{"compound": "Al1 Mg3 Rh4", "space_group": "Im-3m", "method": "DFT (r2SCAN)", "E_f [eV/atom]": -0.68}
{"compound": "C1 N2 Zn1", "space_group": "R-3m", "lab value": "C1 N2 Zn1 (I-42d): volume = 13.16 Å³/atom (293 K, diffraction)", "method": "r2SCAN+D4", "average volume per atom [Å^3/atom]": 10.5}